DFT results

[EAM (force field)] hcp rhenium (space group P63/mmc, No. 194), at 2.5 GPa: V/N = 14.6 Å³ per atom [lab value: Re (P63/mmc) at ambient pressure: volume 14.71 Å³/atom (diffraction)]
[PBEsol] BaSrZr2O6 (space group Amm2): V/N = 14.4 Å³ per atom
[r²SCAN] Hf2MoRu3Si3 (space group Amm2, No. 38): V/N = 14.9 Å³ per atom
[PBEsol] rock-salt niobium carbide: V/N = 11.0 Å³ per atom [lab value: volume 11.16 Å³/atom (diffraction)]
[PBE+D3(BJ)] NaH4BO4 (sodium tetrahydroxyborate) (space group P21/c, No. 14): V/N = 8.6 Å³ per atom [lab value: volume 8.88 Å³/atom (diffraction)]
[r²SCAN] In (indium) (space group I-43d, No. 220), -2% biaxial strain in the (001) plane: V/N = 26.2 Å³ per atom [lab value: unstrained In (I4/mmm): volume 26.14 Å³/atom (diffraction)]
[MACE-MPA-0 (machine-learned potential)] FeNiB2 (space group Pmc21, No. 26): V/N = 7.9 Å³ per atom
[r2SCAN+rVV10] ZrPCl (space group P3m1, No. 156), -2.4% biaxial strain in the (0001) plane: V/N = 23.0 Å³ per atom
[PBEsol] ScInO3 (space group R3c, No. 161), +1% biaxial strain in the (0001) plane: V/N = 12.3 Å³ per atom
[PBEsol] HfTiN2 (space group C2), +2.4% biaxial strain in the (001) plane: V/N = 10.8 Å³ per atom
[MACE-MPA-0 (machine-learned potential)] La2ScInO6 (space group Fm-3m, No. 225): V/N = 14.0 Å³ per atom
[CHGNet 0.3.0 (machine-learned potential)] BaCaTi2O6 (space group P4/mmm, No. 123), +1.6% uniaxial strain along [110]: V/N = 12.5 Å³ per atom